Computed values

At the SCAN+rVV10 level, the (11-20) surface of InAl3As3Sb [R3m] (4.2 Å film) shows a theoretical smallest direct gap of 2.097 eV.
According to HISS, the RbK4F5 (1 1 0) surface [C2/m, monoclinic] (t_film = 10.8 Å) has a theoretical smallest direct gap of 6.812 eV.
According to HISS, the (001) surface of CsAuSe3 [C2/c] (10.6 Å film) has a theoretical smallest direct gap of 2.852 eV.
At the LDA level, a (100)-oriented film of BeZn2Te3 (roughly 8 Å in thickness, a {110} face of the cubic parent, outermost tellurium substituted with selenium) shows a theoretical smallest direct gap of 1.599 eV.
According to r2SCAN+D3(BJ)-ATM, In2Al3P3As2 [Imm2] has a theoretical smallest direct gap of 1.662 eV.
At the HSE06 level, the Fr2KYBr6 (1 1 0) surface [Fm-3m, cubic] (t_film = 16.5 Å) shows a theoretical smallest direct gap of 5.043 eV.
At the HSE12s level, the Mg3S2Se (1 0 0) surface [Immm, orthorhombic] (t_film = 9.3 Å) shows a theoretical smallest direct gap of 2.130 eV.
At the HISS level, the MgNb2S4 (0 0 1) surface [Pnnm, orthorhombic] (t_film = 5.0 Å) shows a theoretical smallest direct gap of 0.803 eV.
According to HSE06, the PbSnSe2 (11-20) surface [R-3m, rhombohedral] (t_film = 4.3 Å) has a theoretical smallest direct gap of 1.896 eV.
According to HSE06, the Sr2MgBi2 (1 1 0) surface [Cmc21, orthorhombic] (t_film = 18.8 Å) has a theoretical smallest direct gap of 0.823 eV.
According to PBEsol, the ZnGeO3 (0 0 1) surface [Pnma, orthorhombic] (t_film = 5.0 Å) has a theoretical smallest direct gap of 1.703 eV.
According to HSE06, the orthorhombic ZnGeN2 (0 1 0) surface [Pna21, orthorhombic] (t_film = 6.4 Å) has a theoretical smallest direct gap of 2.934 eV. In the lab, bulk ZnGeN2 (Pna21) shows a band gap of 3.42 eV (powder).
According to N12-SX, an isolated sheet of HfTiSnS6 [R3, rhombohedral] (1-layer slab) has a theoretical smallest direct gap of 1.898 eV and a hole mass (harmonic mean over directions) of 0.330 m_e.
According to MS-PBEl, the (010) surface of Li5ReN4 [Pmmn] (6.7 Å film) has a theoretical smallest direct gap of 2.716 eV.
At the PBEsol level, the KCNS (0 1 0) surface [Pbcm, orthorhombic] (t_film = 9.9 Å) shows a theoretical smallest direct gap of 4.207 eV.
At the HSE06 level, K5LiSb2 [R-3m] shows a theoretical smallest direct gap of 1.235 eV.